DFT results

Calculations on HfTi3Si4 in Pm, #6 with DFT (PBEsol) yield a calculated band gap of 0.00 eV.

With WC, we obtain for Pb2SnNbO6 in P4/mmm, #123 a calculated band gap of 0.00 eV.

With TPSS, we obtain for VHf2NbO8 in I-4 (on the lattice of AlHf2NbO8) a calculated band gap of 0.44 eV.

Calculations on Ag2TeO3 in C2/m (-1% uniaxial strain along [100]) with HSE06@PBE yield a calculated band gap of 2.47 eV.

With HSE06@PBE, we obtain for bismuth disulfide in C2/m, #12 a calculated band gap of 1.58 eV. Experimentally, BiS2 (C2/m) has an optical gap of 1.1 eV (at an unstated temperature, by UV-Vis-NIR spectroscopy).

Calculations on CoIr in P4mm, #99 with r2SCAN meta-GGA yield a calculated band gap of 0.00 eV.

Calculations on Nb4AsP3 in C2, #5 (+3% [001]/[010] shear strain) with DFT (PBE) yield a calculated band gap of 0.00 eV.

With HSE06@PBE, we obtain for Na3NbSe4 in I-43m, #217 a calculated band gap of 2.27 eV.